cubic CaRhAgH$_6$ (F$\bar{4}$3m)
functional: r2SCAN meta-GGA
theoretical band gap E$_g$: 2.56 eV

monoclinic SrFeTeO$_6$ (C2)
functional: HSE06 hybrid DFT
theoretical band gap E$_g$: 2.05 eV

monoclinic GeSeS (P2$_1$/c)
functional: evGW0
theoretical band gap E$_g$: 3.60 eV

tetragonal Li$_2$FeScO$_4$ (I$\bar{4}$m2)
functional: r2SCAN+U
theoretical band gap E$_g$: 2.92 eV

Na5Hf2F13 (C2/m)
functional: HSE06 hybrid DFT
theoretical band gap E$_g$: 9.02 eV

tetragonal AgCu$_2$PSe$_4$ (I$\bar{4}$2m)
functional: HSE06 hybrid DFT
theoretical band gap E$_g$: 1.40 eV

trigonal ordered CdTe$_{0.2}$Se$_{0.8}$ (P3m1)
functional: G0W0 with spin-orbit coupling
theoretical band gap E$_g$: 0.78 eV
observed: CdTe0.2Se0.8 (alloy, P63mc): band gap = 1.56 eV (film, optical absorption)

Sr2ZnS3 (Pnma)
functional: r2SCAN meta-GGA
theoretical band gap E$_g$: 2.80 eV

trigonal HgSbP (P3m1)
functional: HSE06 hybrid DFT
theoretical band gap E$_g$: 0.39 eV

KLiO (Cmce)
functional: r2SCAN meta-GGA
theoretical band gap E$_g$: 3.26 eV

tetragonal RbZn$_4$P$_3$ (P4/mmm)
functional: DD-r2SCANH with spin-orbit coupling
theoretical band gap E$_g$: 1.08 eV

tetragonal Y$_5$Ni$_2$Bi (I4/mcm)
functional: r2SCAN+rVV10
theoretical band gap E$_g$: 0.00 eV

tetragonal Zn$_2$GeS$_4$ (I$\bar{4}$2m)
functional: r2SCAN meta-GGA
theoretical band gap E$_g$: 2.92 eV

ScMoO4 (P-1)
functional: r2SCANh
theoretical band gap E$_g$: 1.76 eV

Rb3FeCl5 (I422)
functional: r2SCAN+U+rVV10
theoretical band gap E$_g$: 2.97 eV

orthorhombic RbGeS$_2$ (Pnma)
functional: HSE06 hybrid DFT
theoretical band gap E$_g$: 3.11 eV

NaCl-type BaO
functional: an optimally tuned hybrid with spin-orbit coupling
theoretical band gap E$_g$: 3.94 eV
observed: band gap = 4.0 eV (rocksalt)

half-Heusler YNiBi
functional: HSE06 hybrid DFT
theoretical band gap E$_g$: 0.31 eV

triclinic Sc$_7$MoB$_{24}$O$_{48}$ (P1)
functional: HSE06 hybrid DFT
theoretical band gap E$_g$: 4.06 eV

triclinic Si$_2$Te (P$\bar{1}$)
functional: r2SCAN+D4
theoretical band gap E$_g$: 0.12 eV

triclinic Sr$_7$Hg$_8$CdS$_{16}$ (P$\bar{1}$)
functional: HSEsol
theoretical band gap E$_g$: 2.90 eV

monoclinic CaSeO$_3$ (P2$_1$/c)
functional: DD-r2SCANH with spin-orbit coupling
theoretical band gap E$_g$: 7.29 eV

tetragonal Sr$_3$CaCl$_4$F$_4$ (P4mm)
functional: HSE06 hybrid DFT
theoretical band gap E$_g$: 7.17 eV

trigonal TlPt$_2$S$_3$ (P$\bar{3}$m1)
functional: r2SCAN+rVV10
theoretical band gap E$_g$: 0.90 eV